First-principles data

We ran r2SCAN on Y2MgSe4 (Fd-3m) and found that its electronic permittivity by r2SCAN is 5.60.

We ran r2SCAN on Be2(CO3)F2 (Cmm2) and found that its electronic permittivity by r2SCAN is 1.96.

When Ba5Ta2O9Cl2 (No. 194) is calculated with r2SCAN, the electronic permittivity by r2SCAN is 3.24.

We ran r2SCAN on CsBiF6 (R-3) and found that its electronic permittivity by r2SCAN is 2.07.

When Ac2CdTe4 (Fd-3m) is calculated with r2SCAN, the electronic permittivity by r2SCAN is 7.05.

When CsAcF4 (R-3m) is calculated with r2SCAN, the electronic permittivity by r2SCAN is 2.23.

We ran r2SCAN on Mg8Ti3SiO16 (No. 115) and found that its electronic permittivity by r2SCAN is 3.41.

We ran r2SCAN on KSr2YSe4 (No. 65) and found that its electronic permittivity by r2SCAN is 4.84.

We ran r2SCAN on Na3BP2 (No. 15) and found that its electronic permittivity by r2SCAN is 4.95.

When Na2Zn(PO4)(OH) (No. 14) is calculated with r2SCAN, the electronic permittivity by r2SCAN is 2.48.

When Ca3PN (Pnma) is calculated with r2SCAN, the electronic permittivity by r2SCAN is 6.69.

When TlInCl2 (No. 225) is calculated with r2SCAN, the electronic permittivity by r2SCAN is 5.82.

When TlLaSe2 (No. 227) is calculated with r2SCAN, the electronic permittivity by r2SCAN is 7.18.

We ran r2SCAN on Ag2SiP2 (I-42d) and found that its electronic permittivity by r2SCAN is 12.49.

We ran r2SCAN on BaB2O3F2 (No. 4) and found that its electronic permittivity by r2SCAN is 2.69.

We ran r2SCAN on B3P (No. 166) and found that its electronic permittivity by r2SCAN is 6.30.

We ran r2SCAN on phenakite-type lithium tetrafluoroberyllate and found that its electronic permittivity by r2SCAN is 1.77.

When Cs2NiO4 (Pnma) is calculated with r2SCAN, the electronic permittivity by r2SCAN is 3.66.

We ran r2SCAN on RbAlSiS4 (No. 82) and found that its electronic permittivity by r2SCAN is 3.41.

When K2LiAlF6 (P4/mmm) is calculated with r2SCAN, the electronic permittivity by r2SCAN is 2.01.

We ran r2SCAN on TeO2 (P41212) and found that its electronic permittivity by r2SCAN is 3.99. In the lab, TeO2 (alpha, tetragonal paratellurite, P41212) shows an electronic permittivity of 5.38 (single crystal, along c, 300 K, FT-IR reflectance).

We ran r2SCAN on rock-salt lithium fluoride and found that its electronic permittivity by r2SCAN is 1.99. In experiments on it, the electronic permittivity is 1.92.

We ran r2SCAN on Sr2Sc2(B2O5)(BO3)2 (No. 2) and found that its electronic permittivity by r2SCAN is 3.17.

We ran r2SCAN on NaBaAsO4 (No. 156) and found that its electronic permittivity by r2SCAN is 2.93.

When ZnGaAsTe (No. 31) is calculated with r2SCAN, the electronic permittivity by r2SCAN is 9.95.

We ran r2SCAN on lanthanum copper oxysulfide (LaCuOS) (No. 129) and found that its electronic permittivity by r2SCAN is 6.65.

When rock-salt magnesium sulphide is calculated with r2SCAN, the electronic permittivity by r2SCAN is 4.90. As measured, it has an electronic permittivity of 5.11 (rock-salt).

When Hg4OF2 (No. 122) is calculated with r2SCAN, the electronic permittivity by r2SCAN is 5.41.

We ran r2SCAN on monosodium phosphate (NaH2PO4) (No. 43) and found that its electronic permittivity by r2SCAN is 2.28.

We ran r2SCAN on BaCuSeF (No. 129) and found that its electronic permittivity by r2SCAN is 5.45.

We ran r2SCAN on Sr3CeS7 (No. 44) and found that its electronic permittivity by r2SCAN is 6.22.

When BiBO (BiB3O6) (No. 146) is calculated with r2SCAN, the electronic permittivity by r2SCAN is 4.62. When BiB3O6 (monoclinic, C2) is measured, the electronic permittivity is 2.9 (single crystal, along b, 300 K, polarized IR reflectivity).